Calculated properties

When Cs3Ag2Cl2Br3 (space group I4/mmm) is calculated with optB88-vdW, the mean atomic volume is 37.3 A^3/atom.
We ran LDA on PtS (space group P42/mmc) and found that its mean atomic volume is 17.9 A^3/atom. In experiments on PtS (P42/mmc), the volume is 18.36 Å³/atom (diffraction).
We ran SevenNet-0 (machine-learned potential) on tetragonal MnW₃V₈ (space group P4̄m2) and found that its mean atomic volume is 14.0 A^3/atom.
We ran HSE on rhombohedral Ga₅P₂As₂Sb (space group R3m) (at 1.5 GPa) and found that its mean atomic volume is 22.6 A^3/atom.
We ran LDA on monoclinic InGa₃NAs₃ (space group Pm) (+3% biaxial strain in the (010) plane) and found that its mean atomic volume is 20.9 A^3/atom.
We ran LDA on LiZnP (space group F-43m) (at 6 GPa) and found that its mean atomic volume is 13.6 A^3/atom. Measurements on LiZnP (F-43m) at ambient pressure find a volume of 16.08 Å³/atom (diffraction).
We ran GGA-PBEsol on Ca2HgZnTe4 (space group R3m) and found that its mean atomic volume is 36.4 A^3/atom.
When monoclinic In₄NAs₃ (space group Cm) is calculated with PET-OMAD-S (machine-learned potential), the mean atomic volume is 24.5 A^3/atom.
We ran GGA-PBEsol on orthorhombic Sn₂Si₂CGe₃ (space group Amm2) (-4.5% uniaxial strain along [001]) and found that its mean atomic volume is 21.0 A^3/atom.
When orthorhombic CdSnAsSb (space group I2₁2₁2₁) is calculated with r2SCAN+SOC, the mean atomic volume is 31.6 A^3/atom.
We ran r²SCAN on monoclinic BaCuScSe₃ (space group P2₁/m) and found that its mean atomic volume is 25.1 A^3/atom.
When Cd2Zn3Te5 (space group I-4m2) is calculated with PET-OMat-S (machine-learned potential), the mean atomic volume is 32.1 A^3/atom.
We ran PET-OMAD-S (machine-learned potential) on monoclinic Si₂SO₃ (space group C2) and found that its mean atomic volume is 16.7 A^3/atom.
When BaSi6N8O (space group Imm2) (-1.2% biaxial strain in the (001) plane) is calculated with r2SCAN+rVV10+SOC, the mean atomic volume is 11.6 A^3/atom.
We ran HSE on orthorhombic MnFeCoSn (space group Pmmm) (remark: doubtful: it relaxed to a cell whose proportions differ from the given one's by over 8%) and found that its mean atomic volume is 15.5 A^3/atom.
When tetragonal VNb₂Mo₅ (space group I4/mmm) is calculated with GGA-PBEsol, the mean atomic volume is 15.5 A^3/atom.
When rhombohedral Ag₃TiF₇ (space group R3m) is calculated with r2SCAN+rVV10, the mean atomic volume is 12.9 A^3/atom.
When monoclinic RbKAuBi (space group P2₁/m) is calculated with BEEF-vdW, the mean atomic volume is 40.6 A^3/atom.
We ran HSE on tetragonal B₂PAs (space group P4̄m2) (-0.75% biaxial strain in the (100) plane) and found that its mean atomic volume is 12.4 A^3/atom.
We ran PET-MAD-S 1.6 (machine-learned potential) on Mg4Au2In (space group R-3m) and found that its mean atomic volume is 20.2 A^3/atom.
When orthorhombic NbNi₂ (space group Immm) is calculated with r2SCAN+rVV10, the mean atomic volume is 12.7 A^3/atom.
When rhombohedral ordered Sr₀.₅Ca₀.₅O (space group R3̄m) is calculated with PET-OMat-S (machine-learned potential), the mean atomic volume is 15.9 A^3/atom.
We ran GGA-PBEsol on Cu2In2Se3S (space group C2) (at 4 GPa) and found that its mean atomic volume is 22.0 A^3/atom.
We ran GFN1-xTB (tight binding) on tetragonal ordered AlP₀.₂₅As₀.₇₅ (space group P4̄m2) (+2% biaxial strain in the (001) plane) and found that its mean atomic volume is 21.9 A^3/atom.